Computed values

At the r2SCAN+rVV10 level, NaAgAl<sub>2</sub>Te<sub>4</sub> in I-4 shows an atomic volume of 31.9 Å3/atom.
According to r2SCAN, SrCaTi2N4 in P4/nmm has an atomic volume of 14.0 Å3/atom.
According to optB86b-vdW, ZrSiS<sub>4</sub> in I-42m has an atomic volume of 23.8 Å3/atom.
At the r2SCAN level, Ce<sub>3</sub>TlC in Pm-3m shows an atomic volume of 25.7 Å3/atom.
At the HSE06 level, half-Heusler LiBeAs shows an atomic volume of 14.2 Å3/atom. Measurements on LiBeAs (P4/nmm) find a volume of 14.57 Å³/atom (diffraction).
At the r2SCAN+U level, K<sub>4</sub>MnMo<sub>3</sub>O<sub>12</sub> in P1 shows an atomic volume of 17.7 Å3/atom.
According to PBE, Mo2SiS in P-6m2 has an atomic volume of 14.8 Å3/atom.
At the r2SCAN level, AlB<sub>12</sub>C<sub>2</sub> in Cm shows an atomic volume of 7.7 Å3/atom.
According to r2SCAN+U, KCrZr2O6 in P2/m has an atomic volume of 15.7 Å3/atom.
At the r2SCAN level, Ba<sub>4</sub>Hg<sub>5</sub>In<sub>3</sub> in Pm shows an atomic volume of 31.9 Å3/atom.
According to PBE, beryllium phosphorus nitride in I-42d has an atomic volume of 8.7 Å3/atom.
At the r2SCAN level, AgCo<sub>2</sub>SeCl<sub>3</sub> in P-4m2 shows an atomic volume of 23.2 Å3/atom.